As measured, Te2Ti (P-3m1) has a bulk modulus of 28.6 GPa (1T, CdI2-type trigonal, powder, high-pressure synchrotron XRD). r2SCAN+D4 predicts that CdI2-type Te2Ti has a bulk elastic modulus of 27 GPa.